DFT results

| crystal | space group | system | theory | remark | result | observed |
|---|---|---|---|---|---|---|
| oxygen | Cmme, orthorhombic | - | OFR2 | doubtful: it includes the strain energy of another functional's geometry | energy relative to the C2/m structure -20.24 meV/atom | - |
| Co₂NiAg₃ | P3m1, trigonal | (0001) biaxial strain, ε = +2% | OFR2 | - | calculated band gap 0.0 eV | - |
| ScAg₂O₄ | I4₁/a, tetragonal | uniaxially strained by -1.5% along [001] | GGA-PBEsol | doubtful: the average over energy may be far from the value at the Fermi level itself, and can even change the other way | density of states within about 0.4 eV of the Fermi level 0.499 states/eV per atom | - |
| ordered In₀.₈₇₅Al₀.₁₂₅Sb | Pmm2, orthorhombic | uniaxially strained by -1.5% along [001] | r²SCAN | - | calculated band gap 0.0 eV | - |
| Ca₅Pb₄Al | P4/mmm, tetragonal | - | GGA-PBEsol | - | energy of formation -0.5 eV per atom | - |
| Sn₂VSe₄Te₂ | P3m1, trigonal | - | TM | - | density of states within about 0.2 eV of the Fermi level 0.628 states/eV per atom | - |
| YFe₂Ge₂ | I4/mmm, tetragonal | biaxially strained by +2.25% in the (001) plane, cell otherwise fixed | MVS | - | net moment 1.0 μB per atom | - |
| LuPt2Ni | P4/mmm | - | r²SCAN | - | density of states within about 0.2 eV of the Fermi level 0.581 states/eV per atom; mean Fermi velocity 3.589 10⁵ m/s; spin polarisation near the Fermi level -65.40 %; largest spin moment on one atom 0.512 μB | - |
| germanium carbide | P3m1, trigonal | P = 10 GPa | HSE06@PBE | - | calculated smallest direct gap 4.351 eV | - |
| β-cristobalite silicon(IV) oxide | I4̄2d, tetragonal | - | HSE06 | - | calculated band gap 7.6 eV | SiO2 (phase not stated): band gap = 9.0 eV (300 K) |
| In₃AuAl₃Ge₂ | P6̄2m, hexagonal | (101̄0) biaxial strain, ε = +2.4% | LDA | - | calculated band gap 0.0 eV | - |
| Al₅As₄Bi | I4̄, tetragonal | - | HLE16 | - | hole mass (harmonic mean over directions) 0.254 m_e | - |
| Y2Mn3RuSi4 | P-4m2 | - | HSE06 | - | density of states within about 0.2 eV of the Fermi level 0.331 states/eV per atom; spin polarisation near the Fermi level -32.38 %; largest spin moment on one atom 4.075 μB | - |
| Co6In5Al | Cmmm | - | HSE06 | - | calculated band gap 0.0 eV | - |
| Sr₄In₂Zn₆Sn₃Ge₅ | Fmm2, orthorhombic | (001) biaxial strain, ε = -0.75% | r²SCAN | - | energy relative to the unstrained cell 1.003 meV/atom; mean in-plane stress, positive in tension -0.948 GPa | - |
| ordered Mg₀.₈Zn₀.₂Se | R3m, rhombohedral | - | vdW-DF2 | - | volume 28 Å³ per atom | - |
| CuAu-ordered copper indium disulfide | - | +1% uniaxial deformation along [110], cell otherwise fixed | r²SCAN | - | calculated smallest direct gap 0.303 eV | unstrained CuInS2 (I-42d): band gap = 1.5 eV (optical absorption and thermoreflectance) |
| V₆SnPb | Pm3̄, cubic | - | r²SCAN | - | bulk modulus 171 GPa | - |
| La₂GaTe | Cmcm, orthorhombic | - | r²SCAN | - | elastic Debye temperature 230.3 K | - |
| CoCuO₄ | I4₁md, tetragonal | - | LDA | - | calculated band gap 0.0 eV | - |
| Hf₂TiIrO₈ | C2/m, monoclinic | (001) biaxial strain, ε = -1.5% | vdW-DF2 | - | density of states within about 0.4 eV of the Fermi level 0.334 states/eV per atom; spin polarisation near the Fermi level -39.80 %; largest spin moment on one atom 0.602 μB | - |
| XeF₃ | P2₁/c, monoclinic | - | HSE06+BSE | - | binding energy of the lowest direct exciton 3.439 eV; energy of the lowest bright exciton 3.239 eV | - |
| MgLi₂SiSe₄ | I4̄2m, tetragonal | - | PET-OMAD-S (machine-learned potential) | - | lowest optical phonon at the zone centre (negative if imaginary) 67.02 cm⁻¹ | - |
| Na₂HgGeS₄ | I4̄2m, tetragonal | - | optPBE-vdW | - | energy of formation -0.7 eV per atom | - |
| Hf₃FeRh₂ | P4/mmm, tetragonal | (001) biaxial strain, ε = +2.4% | MS2 | - | net moment 0.1 μB per atom | - |
| Ta₄Au | Fmmm, orthorhombic | (001) biaxial strain, ε = +1.6% | EAM (force field) | doubtful: it relaxed to a cell whose proportions differ from the given one's by over 8% | energy relative to the unstrained cell 7.206 meV/atom; mean in-plane stress, positive in tension 3.864 GPa | - |
| Sc₄C₂SbAs | P6̄m2, hexagonal | - | PET-MAD-S 1.6 (machine-learned potential) | - | lowest optical phonon at the zone centre (negative if imaginary) 62.67 cm⁻¹ | - |
| α-elemental tantalum | - | +2.25% [001]/[110] shear strain | r²SCAN | - | mean distance to the nearest neighbour 2.831 Å; shortest distance from Ta to its first shell of neighbours 2.831 Å; longest distance from Ta to its first shell of neighbours 2.892 Å | - |
| V₆CrGe | Pm3̄, cubic | uniaxially strained by +2.4% along [001] | r²SCAN | - | density 6.774 g/cm³; mean distance to the nearest neighbour 2.371 Å; shortest distance from V to its first shell of neighbours 2.259 Å; longest distance from V to its first shell of neighbours 2.926 Å; mean transverse strain -0.619 % | - |
| Ta₄Nb₃W | P4/mmm, tetragonal | - | r²SCAN | - | energy of formation 0.0 eV per atom | - |
| Sr2Ga2Bi | Cmmm | +1% biaxial strain in the (001) plane | MS0 | - | density of states within about 0.2 eV of the Fermi level 0.535 states/eV per atom | - |
| Hg4SSe2Te | R3m | - | r²SCAN | - | energy of formation -0.2 eV per atom | - |